{"formula": "PbSiAs2", "sg": "I-42d, no. 122", "xc": "GGA-PBEsol", "volume per atom [Å^3/atom]": 24.2}
{"formula": "Co3Ga2", "sg": "P4/mmm", "xc": "GGA-PBEsol", "volume per atom [Å^3/atom]": 11.3}
{"formula": "sodium thiochromite (NaCrS2)", "sg": "P-3m1, no. 164", "experiment": "NaCrS2 (R-3m): volume 17.67 Å³/atom (4 K, diffraction)", "xc": "r²SCAN", "volume per atom [Å^3/atom]": 18.0}
{"formula": "MnAl6Ga2", "sg": "P-62m, no. 189", "xc": "LDA", "volume per atom [Å^3/atom]": 15.0}
{"formula": "Ca2OsBiO6", "sg": "R-3, no. 148", "case": "-3% (0001) biaxial strain", "xc": "GGA-PBEsol", "remark": "doubtful: two programs disagree under PBEsol", "volume per atom [Å^3/atom]": 13.3}
{"formula": "GaAl5P4As2", "sg": "Cm, no. 8", "case": "+1% (001) biaxial strain", "xc": "LDA", "volume per atom [Å^3/atom]": 21.0}
{"formula": "chalcopyrite zinc tin diarsenide", "sg": "I-42d, no. 122", "experiment": "volume 25.04 Å³/atom (diffraction)", "xc": "GGA-PBEsol", "volume per atom [Å^3/atom]": 25.0}
{"formula": "C6H4S4", "sg": "P21/c", "experiment": "volume 13.96 Å³/atom (150 K, diffraction)", "xc": "HSE06+D3(BJ)", "volume per atom [Å^3/atom]": 13.4}